{"formula": "La1 Nb1 O6 Pb2", "sg": "Pmm2", "case": "uniaxially strained by -2% along [001]", "xc": "PBE0@PBE", "calculated bandgap energy [eV]": 3.57}
{"formula": "Pb2 S1 Se1", "sg": "R-3m", "case": "uniaxially strained by -0.5% along [1-100]", "xc": "GLLB-SC", "calculated bandgap energy [eV]": 1.08, "lab value": "unstrained PbS0.5Se0.5 (alloy, Fm-3m): band gap 0.33 eV (300 K)"}
{"formula": "Al1 B3 N4", "sg": "Pmm2", "xc": "PBE+D3(BJ)", "calculated bandgap energy [eV]": 2.44}
{"formula": "SnGa2O4", "sg": "Ama2", "xc": "PBEsol", "calculated bandgap energy [eV]": 2.93}
{"formula": "Cd2SeS", "sg": "P63mc", "xc": "PBEsol", "calculated bandgap energy [eV]": 0.64}
{"formula": "Si5Ge2CSn2", "sg": "Imm2", "xc": "PBE", "calculated bandgap energy [eV]": 0.00}
{"formula": "4H-silicon carbide", "case": "pressurized to 4 GPa", "xc": "PBE", "calculated bandgap energy [eV]": 2.22, "lab value": "SiC (4H, P63mc) at ambient pressure: band gap 3.23 eV (indirect)"}
{"formula": "rock-salt calcium selenide", "xc": "HSE06@PBE", "calculated bandgap energy [eV]": 3.16, "lab value": "band gap 3.85 eV (NaCl type, single crystal, 2 K, indirect, X conduction band to Γ valence band)"}